Computed values

| Crystal | Symmetry | System | Theory | Volume per atom [A^3/atom] | observed |
|---|---|---|---|---|---|
| MgZnGe2P4 | I-4 | - | r2SCAN | 21.0 | - |
| Be2Si2AsP3 | C2 | - | r2SCAN | 17.2 | - |
| Tl<sub>2</sub>Zn<sub>5</sub>S<sub>8</sub> | I-4m2 | - | r2SCAN | 22.1 | - |
| In3Al2N5 | Imm2 | - | r2SCAN | 13.3 | - |
| TiNb<sub>3</sub>C<sub>4</sub> | Cmmm | - | HSE06 | 10.8 | - |
| GeSSe | Cc | - | r2SCAN | 26.3 | - |
| NbTa2W3 | P-3m1 | - | SCAN+rVV10 | 16.4 | - |
| RuN<sub>2</sub> | Pnnm | - | PET-OMAD-S (machine-learned potential) | 8.8 | - |
| ZnCuAgSiSe<sub>4</sub> | I-4 | - | HSE03+SOC | 23.0 | - |
| Ge<sub>3</sub>Si<sub>6</sub>C | R3m | - | HSE06 | 18.9 | - |
| Zn<sub>3</sub>CdSe<sub>2</sub>Te<sub>2</sub> | P3m1 | - | r2SCAN | 27.1 | - |
| wurtzite HgTe | - | - | r2SCAN+rVV10 | 34.8 | HgTe (F-43m): volume 33.70 Å³/atom (diffraction) |
| HgSn<sub>2</sub>Pb<sub>2</sub>S<sub>5</sub> | Cm | - | BEEF-vdW | 27.2 | - |
| PdCoSc<sub>2</sub> | P4/mmm | - | PBEsol | 16.0 | - |
| VTi<sub>3</sub> | Cmcm | - | PET-OMAD-S (machine-learned potential) | 15.7 | - |
| Cu<sub>2</sub>AgSbTe<sub>4</sub> | I-42m | at a pressure of 6 GPa | PET-OMat-S (machine-learned potential) | 27.3 | - |